DFT results

* tetragonal CuSnO₂ [#99]: LDA mean Fermi velocity ⟨vF⟩ 3.331 10⁵ m/s
* TaPbSe2 [P-6m2]: LDA mean Fermi velocity ⟨vF⟩ 5.136 10⁵ m/s
* cubic holmium bismuthide [#225]: PBEsol mean Fermi velocity ⟨vF⟩ 1.168 10⁵ m/s, largest local magnetic moment (spin contribution) 3.617 Bohr magnetons; vs experiment: ordered moment = 10.3 μB (for Ho, give or take 0.6, at a low temperature, by neutron diffraction, on a single crystal)
* cubic LiAu₃ [#221]: r2SCAN+D3(BJ) mean Fermi velocity ⟨vF⟩ 8.647 10⁵ m/s
* cubic PbFeRu₂ [#225]: PBE mean Fermi velocity ⟨vF⟩ 3.761 10⁵ m/s, largest local magnetic moment (spin contribution) 3.240 Bohr magnetons
* orthorhombic selenium [#55]: r2SCAN+D4 (remark: doubtful) mean Fermi velocity ⟨vF⟩ 11.23 10⁵ m/s
* HfN [P63/mmc]: WC (remark: doubtful) mean Fermi velocity ⟨vF⟩ 5.075 10⁵ m/s
* cubic Ru₂TaTi [#225]: PBEsol mean Fermi velocity ⟨vF⟩ 3.392 10⁵ m/s